| formula | symmetry | case | theory | remark | result | measured |
|---|---|---|---|---|---|---|
| ordered Hf$_{0.5}$Ti$_{0.5}$S$_{2}$ | P$\bar{3}$m1 | -1.2% uniaxial strain along [0001] | PET-MAD-S 1.6+D3(BJ) (machine-learned potential) | - | volume 20.5 Å³ per atom | - |
| RuTi | Pm-3m | - | PBEsol | - | elastic constant C44 95.33 GPa; Poisson's ratio (Hill average) 0.286; longitudinal speed of sound in a polycrystal 6.737 km/s; transverse speed of sound in a polycrystal 3.691 km/s; elastic Debye temperature 506.4 K | - |
| Ti4AlC2As | P-6m2 | +3% uniaxial strain along [1-100] | r2SCAN | - | mean transverse strain -0.828 % | - |
| TiWO$_{5}$ | Pmc2$_{1}$ | +2.25% shear strain between [001] and [010] | TPSS | doubtful: the cell may not be fully relaxed | calculated band gap 0.89 eV | - |
| InTe | R3m | - | PBE+D3(BJ) | - | shear modulus (Hill average) 13.55 GPa; Young's modulus (Hill average) 34.14 GPa; elastic constant C11 51.66 GPa; elastic constant C12 16.45 GPa; elastic constant C13 12.66 GPa | - |
| monoclinic HfO$_{2}$ | - | +2.4% biaxial strain in the (001) plane, other dimensions held | r2SCAN | - | hole mass (harmonic mean over directions) 2.322 m_e; mean in-plane stress, positive in tension 12.45 GPa | - |
| Co$_{4}$GePt | P$\bar{6}$m2 | - | PBE | - | density 11.16 g/cm³; mean distance to the nearest neighbour 2.416 Å; lattice constant a 4.125 Å; lattice constant c 5.086 Å; mean distance from the Pt site to its 11 nearest neighbours 2.577 Å | - |
| SiO2 | I4/mmm | +1.5% biaxial strain in the (001) plane | HSE06@PBE | - | calculated band gap 7.10 eV | unstrained SiO2 (amorphous, fused silica): band gap 9.0 eV (298 K) |
| HfSiC$_{2}$ | P6$_{3}$mc | - | SevenNet-0 (machine-learned potential) | - | shear modulus (Hill average) 67.88 GPa; Young's modulus (Hill average) 182.0 GPa; elastic constant C11 314.6 GPa; elastic constant C12 150.3 GPa; elastic constant C13 117.9 GPa; elastic constant C33 315.6 GPa | - |
| In$_{6}$Ga$_{2}$Se$_{5}$S$_{3}$ | Pm | - | PBE+D3(BJ) | - | volume 27.1 Å³ per atom | - |
| BaTiGe | P4/nmm | - | PBE | - | formation energy -0.44 eV per atom | - |
| laffittite (AgHgAsS$_{3}$) | - | -0.5% biaxial strain in the (001) plane | PET-OMat-S (machine-learned potential) | - | energy relative to the unstrained cell 0.232 meV/atom; mean in-plane stress, positive in tension -0.320 GPa | - |
| cubic CsPbBr$_{3}$ | Pm$\bar{3}$m | - | LAK | - | calculated band gap 2.44 eV | - |
| CoFe | P-1 | - | TPSS | - | magnetic moment 2.20 μB per atom | CoFe (Pm-3m): saturation moment per atom 2.4 μB (nearly complete atomic order) |
| MoReS$_{4}$ | P$\bar{6}$m2 | - | PBEsol | doubtful: it includes the strain energy of another functional's geometry | formation energy -0.71 eV per atom | - |
| Cs$_{3}$Bi | Fm$\bar{3}$m | at 2 GPa | PBEsol | - | hole mass (harmonic mean over directions) 0.507 m_e | - |
| RuPt | P$\bar{6}$m2 | - | rev-vdW-DF2 | - | calculated band gap 0.00 eV | - |
| TiGeSi | Fdd2 | +0.5% uniaxial strain along [010] | PBEsol | - | lattice constant a 4.870 Å; lattice constant b 8.659 Å; lattice constant c 8.354 Å; density 5.603 g/cm³; mean distance to the nearest neighbour 2.576 Å; shortest distance from Si to its first shell of neighbours 2.575 Å | - |
| vacancy-ordered double perovskite Cs$_{2}$TeI$_{6}$ | - | +2% uniaxial strain along [111] | LDA | - | energy relative to the unstrained cell 1.237 meV/atom; uniaxial stress, positive in tension 0.498 GPa | - |
| Ba$_{2}$CdGeO$_{5}$ | Pmm2 | at 12 GPa | r2SCAN | - | longest distance from O to its first shell of neighbours 2.096 Å; change in volume -10.93 % | - |
| Mg$_{3}$FeB$_{8}$ | Cmmm | +1% biaxial strain in the (001) plane | r2SCAN | - | magnetic moment 0.25 μB per atom | - |
| VPtTe4 | P2/m | +2.4% biaxial strain in the (001) plane, other dimensions held | PBEsol | - | magnetic moment 0.26 μB per atom | - |
| rhombohedral SbI$_{3}$ | - | +1% biaxial strain in the (0001) plane | HSE06@PBE | - | calculated smallest direct gap 2.556 eV | unstrained SbI3 (R-3): band gap 2.2 eV |
| InAsNi$_{2}$O$_{6}$ | R3 | on the lattice of InSbNi2O6 | PBE | - | largest spin moment on one atom 1.451 μB | - |
| Ca$_{2}$ZrSnO$_{6}$ | P4/mmm | - | rigid-ion Morse (force field) | - | volume 13.5 Å³ per atom | - |
| MgZnSiGeO$_{6}$ | R3 | -0.5% uniaxial strain along [0001] | PBE | - | volume 9.6 Å³ per atom | - |
| Ta4MnS8 | P63/mmc | +2.4% biaxial strain in the (0001) plane, other dimensions held | CHGNet 0.3.0 (machine-learned potential) | - | energy relative to the unstrained cell 10.82 meV/atom; mean in-plane stress, positive in tension 3.566 GPa | - |
| ordered NbS$_{1.5}$Se$_{0.5}$ | P3m1 | +1% biaxial strain in the (0001) plane | GFN1-xTB (tight binding) | - | density of states within about 0.2 eV of the Fermi level 1.520 states/eV per atom; energy relative to the unstrained cell 1.454 meV/atom; mean in-plane stress, positive in tension 1.145 GPa | - |
| Ag$_{5}$In$_{3}$Sb$_{4}$ | Pmm2 | -0.8% biaxial strain in the (001) plane | PBEsol | - | longest distance from Ag to its first shell of neighbours 3.386 Å; strain normal to the (001) plane 1.080 % | - |
| Mo4N3 | I4/mmm | - | PBEsol | - | formation energy -0.38 eV per atom | - |
| weberite-type Y$_{3}$TaO$_{7}$ | C222$_{1}$ | - | PBEsol | - | lattice constant a 7.459 Å; lattice constant b 10.44 Å; lattice constant c 7.398 Å; density 6.455 g/cm³; mean distance to the nearest neighbour 2.087 Å; shortest distance from Y to its first shell of neighbours 2.195 Å | a = 7.424, b = 10.476, c = 7.452 Å (diffraction, on the paper's own axes) |
| TiOs | Pm-3m | on the lattice of HfOs | PBEsol | - | density of states within about 0.2 eV of the Fermi level 0.224 states/eV per atom | - |